Computed values

1. Ruddlesden-Popper Sr2HfO4 in I4/mmm: DFT (LDA) V/N 14.5 Å³/atom
2. ordered TlCl<sub>0.5</sub>Br<sub>0.5</sub> in P4/mmm: DFT (LDA) incompressibility 35 GPa
3. Cr3Si-type Nb<sub>3</sub>Sb, uniaxial strain ε = +1% along [110]: PET-MAD-S 1.6 (machine-learned potential) V/N 18.6 Å³/atom [measured: unstrained Nb3Sb (Pm-3n): volume 18.19 Å³/atom (diffraction)]
4. Ru, at 5 GPa: DFT-PBEsol lattice constant a 2.679 angstrom, c lattice constant 4.225 angstrom, theoretical density 12.78 g/cc, mean distance to the closest neighbouring atom 2.618 angstrom, shortest bond length from Ru to its first coordination sphere 2.618 angstrom, maximum first-shell Ru–neighbour separation r<sub>max</sub> 2.679 angstrom [measured: Ru (hcp, P63/mmc) at ambient pressure: density 12.1 g/cm³ (298 K); Ru (hex, P63/mmc) at ambient pressure: a = 2.7 Å]
5. L21 MnFe<sub>2</sub>Al, keeping the VFe<sub>2</sub>Al lattice: DFT-r2SCAN (remark: doubtful) density of states within about 0.2 eV of the Fermi energy 1.108 states/eV per atom, spin polarization near E<sub>F</sub> -42.82 %
6. TiSi<sub>2</sub>C<sub>3</sub> in P6<sub>3</sub>mc: DFT-PBE ΔE<sub>f</sub> -0.16 eV atom⁻¹
7. TiSnS<sub>4</sub>, two-dimensional (2D) nanosheet, +1.2% in-plane biaxial strain: DFT-PBEsol electron affinity χ 6.34 eV
8. ScGaAl2N4 in P-42m, +0.8% biaxial strain in the (001) plane: PET-MAD-S 1.6 (machine-learned potential) E(ε) − E(0) 1.022 meV per atom, average of the two in-plane principal stresses (tension taken as positive) 1.738 GPa